monoclinic AlMoO3 (space group P21/m, No. 11)
functional: r2SCAN+U
surface V_O formation energy: 5.95 eV

triclinic Mg8Cd7SnTe4Se12 (space group P1, No. 1)
functional: DD-RSH-CAM with spin-orbit coupling
calculated band gap: 2.00 eV

Nd2Mn4Ir13 (space group R3m), (10-11) surface
functional: r²SCAN
E_surf: 2.04 J/m2

tetragonal InS (space group I4/mmm, No. 139)
functional: HSE06
calculated minimum direct energy gap: 1.67 eV
calculated electronic band gap E_g with SOC included: 0.64 eV
experiment: InS (orthorhombic, Pnnm): smallest direct gap = 2.58 eV (single crystal, 10 K, optical absorption), band gap = 2.07 eV (4.2 K)

cubic LaCu3Ni4O12 (space group Im-3, No. 204), (310) facet
functional: r²SCAN
E_surf: 1.41 J/m2

orthorhombic BaGe2O5 (space group Cmce, No. 64)
functional: HSE06
calculated minimum direct energy gap: 3.91 eV
calculated electronic band gap E_g with SOC included: 3.91 eV

hexagonal CaNi6Si4 (space group P-6m2, No. 187), (30-31) facet, no spin
functional: r²SCAN
E_surf: 1.66 J/m2

tetragonal Mg3TiIn8Sn4As16 (space group I-4m2, No. 119)
functional: r2SCAN+rVV10
net spin moment: 0.00 μB per atom

orthorhombic YMgCo2Ni2 (space group Imm2, No. 44), (011) facet
functional: RPBE
remark: on the second side of (011), next to Co and Y
RPBE activation energy for N2 dissociation from the gas phase: 0.04 eV

tetragonal ThAu2Al2 (space group P4/nmm, No. 129), (112) facet
functional: r²SCAN
E_surf: 1.38 J/m2

tetragonal AgCuMgSiTe4 (space group I-4, No. 82), carriers: holes
functional: HSE06 with spin-orbit coupling where it matters, averaged at 300 K, over all directions
average hole effective mass (HSE06): 0.53 m₀

BiPtTe (space group P213), (100) surface
functional: RPBE
E_ads(H) from RPBE: -0.15 eV

palmierite-type Ba3(PO4)2
functional: r²SCAN
average volume per atom: 14.7 Å³ per atom
experiment: volume = 14.54 Å³/atom (diffraction)

epsilon1-Cu3Ge (space group Pmmn), (001) surface
functional: BEEF-vdW, on RPBE's structures
E_ads(S) from BEEF-vdW: -0.91 eV

rhombohedral Bi3Te4 (space group R-3m, No. 166)
functional: RPBE
remark: on (0001)
areal double-layer capacitance C_dl from DFT-RPBE: 13.9 μF/cm²
potential of zero charge (RPBE): -0.53 V

tetragonal FeIr4 (space group I4/m, No. 87), (101) facet
functional: r²SCAN
E_surf: 2.87 J/m2

rhombohedral Ti5Al2CN2 (space group R3m, No. 160)
functional: r²SCAN
ρ_calc: 4.40 g/cm3
formation energy with respect to competing phases: 3 meV per atom
cohesion energy: 6.02 eV/atom
electronic density of states at the Fermi level N(E_F): 0.46 per eV per atom

gamma-In2Se3 (space group P61, No. 169)
functional: r²SCAN
average volume per atom: 30.0 Å³ per atom
experiment: volume = 28.22 Å³/atom (diffraction)

Ag2MgGeTe4 (space group I-42m)
functional: G0W0 with spin-orbit coupling
calculated band gap: 0.66 eV

trigonal Cu2CdS2 (space group P-3m1, No. 164)
functional: r2SCAN+rVV10
average volume per atom: 16.4 Å³ per atom

orthorhombic Sc2Ti3Ge4 (space group Pnma, No. 62)
functional: r²SCAN
shear modulus μ: 76 GPa
Young's modulus (Y): 187 GPa

monoclinic AgGaTeSe (space group Cc, No. 9)
functional: HSE06
calculated band gap: 1.28 eV

rhombohedral HfCl (space group R-3m, No. 166)
functional: r²SCAN
incompressibility: 32 GPa

Tl2NpF6 (space group Cmcm)
functional: r²SCAN
formation energy per atom: -3.11 eV/atom